Calculated properties

crystal	symmetry	case	functional	remark	V/N [Å³ per atom]	experiment
rhombohedral Mo3S5Se	R3, rhombohedral	-	r2SCAN+rVV10	-	19.1	-
rhombohedral BiCsF6Rb2	R3, rhombohedral	-0.5% biaxial strain in the (0001) plane	HSEsol	-	23.0	-
monoclinic AlGaSe2Te	Cm, monoclinic	-	HSE06+D3(BJ)	-	23.8	-
monoclinic AgKO2Tl2	Cm, monoclinic	-	LDA	-	20.0	-
monoclinic CCa2Cu2Ge2	C2/m, monoclinic	-	r2SCAN	-	17.5	-
monoclinic O2Si	P21/c, monoclinic	-0.75% biaxial strain in the (100) plane	MACE-MPA-0 (machine-learned potential)	-	15.3	unstrained O2Si (P3221): volume 12.56 Å³/atom (diffraction)
monoclinic AuPS2	Pm, monoclinic	+2% biaxial strain in the (100) plane	r2SCAN+D4	-	22.7	-
Cd5OS4	I-4m2	-	LDA	-	22.1	-
monoclinic AsInS	P21/m, monoclinic	+1.6% uniaxial strain along [100]	PBEsol	-	21.5	-
tetragonal HfPtSr	P4/nmm, tetragonal	-	HSE12s	-	27.5	-
tetragonal AgCa2Ga	P4/mmm, tetragonal	-	r2SCAN+SOC	-	24.6	-
monoclinic In2PSb	C2/m, monoclinic	-	r2SCAN	-	24.4	-
trigonal Hf2N	P-3m1, trigonal	-	MACE-MPA-0 (machine-learned potential)	-	15.6	-
orthorhombic CsFr3H4Pt2	Amm2, orthorhombic	-1.5% biaxial strain in the (100) plane	r2SCAN	-	26.8	-
Ag2LiAsSe4	I-4	-	PBEsol	-	24.4	-
zinc-blende MgTe	-	-	LDA	-	32.5	MgTe (P63mc): volume 33.00 Å³/atom (diffraction)
rhombohedral Al3InN4	R3m, rhombohedral	-	CHGNet 0.3.0 (machine-learned potential)	-	11.9	-
orthorhombic SnTa3	Cmcm, orthorhombic	-	vdW-DF-C09	-	18.6	SnTa3 (Pm-3n): volume 18.36 Å³/atom (diffraction)
orthorhombic CdMg2Pd3Zn2	Immm, orthorhombic	-	r2SCAN	-	15.6	-
B2 NiMn	Pm-3m	-	HSE06	-	13.0	volume 13.23 Å³/atom (diffraction)
orthorhombic Al2PtRh	Cmmm, orthorhombic	-	HSE06	-	13.7	-
InAuNiSn	P3m1	-	r2SCAN	-	19.5	-
tetragonal Al2InN4Sc	P-4m2, tetragonal	at 5 GPa	PET-OMat-S+D3(BJ) (machine-learned potential)	-	12.2	-
trigonal CrN3NbW	P3m1, trigonal	-	r2SCAN+rVV10	not the ground state; doubtful	9.7	-